Al1 Zn2 Zr1 [Amm2, no. 38] by r²SCAN → density of states within about 0.2 eV of the Fermi energy 0.510 states/eV per atom, average Fermi velocity 4.697 10⁵ m/s, Drude plasma energy ħω_p averaged over directions 4.668 eV, product of resistivity and electron mean free path, averaged over directions 12.71 10⁻¹⁶ Ω m²
Al3 As3 B4 Sb4 [R3m, no. 160] by MS-B86bl → density of states within about 0.4 eV of the Fermi energy 0.101 states/eV per atom
hexagonal-diamond Ge, (11-20) biaxial strain, ε = +2.4% by GGA-PBEsol → softest optical mode frequency at q = 0 (negative if unstable) 54.64 cm-1
Br1 Cs1 O6 Pd1 [P312, no. 149] by HSE → calculated E_g^dir 3.179 eV
Mo1 N1 [P6₃/mmc, no. 194] by HISS (remark: without LO-TO splitting) → highest phonon wavenumber at q = 0 (without LO–TO splitting) 670 cm-1
Hf1 O8 Ti1 W2 [Cmmm, no. 65], lattice fixed to that of HfZr₂TiO₈ by v2-sregTM → density of states within about 0.4 eV of the Fermi energy 0.503 states/eV per atom
Cu1 K1 O1 [I4/mmm, no. 139], (001) biaxial strain, ε = +1.5% by GGA-PBEsol → softest optical mode frequency at q = 0 (negative if unstable) 62.37 cm-1
Ba5SrSSe3Te2 [Cm] by r²SCAN → mean atomic volume 37.5 A^3/atom
Al1 Cu2 In1 Se4 [I-4, no. 82], +1.5% biaxial (001) strain at constant perpendicular cell length by SevenNet-l3i5+D3(BJ) (machine-learned potential) (remark: without LO-TO splitting) → highest phonon wavenumber at q = 0 (without LO–TO splitting) 333 cm-1
Al8 As1 P7 [P3m1, no. 156] by r²SCAN → softest optical mode frequency at q = 0 (negative if unstable) 47.22 cm-1, lattice thermal conductivity (κ_xx + κ_yy + κ_zz)/3 at 300 K 57.15 W/mK, lattice thermal conductivity κ_⊥ (normal to c) at 300 K 69.67 W/mK, lattice thermal conductivity in the c direction at 300 K 32.13 W/mK, orientation-averaged phonon thermal conductivity at 300 K for isotopically pure material 57.15 W/mK
L12 TiPd3 [Pm-3m] by PET-OMat-S (machine-learned potential) → mean atomic volume 15.1 A^3/atom; vs experiment: volume 13.94 Å³/atom (diffraction)
NbRhNi2 [P4/mmm] by HSE → calculated E_gap 0.00 eV
Ba1 C1 F1 [C2/m, no. 12] by r2SCAN+D3(BJ)-ATM → softest optical mode frequency at q = 0 (negative if unstable) 57.13 cm-1, mean high-frequency relative permittivity 2.801, orientationally averaged refractive index in the long-wavelength limit 1.673
S1 Se1 Zr1 [P6₃mc, no. 186] by MS2 (remark: doubtful: it includes the strain energy of another functional's geometry) → ΔH_f -1.58 eV per atom
Mg2 O8 P2 Sr1 [P-3, no. 147] by GGA-PBEsol → total (electronic + ionic) dielectric constant 7.9
Ba2 Ga1 O6 V1 [Fm-3m, no. 225] by G0W0+BSE → binding energy E_bind of the lowest momentum-direct exciton 0.779 eV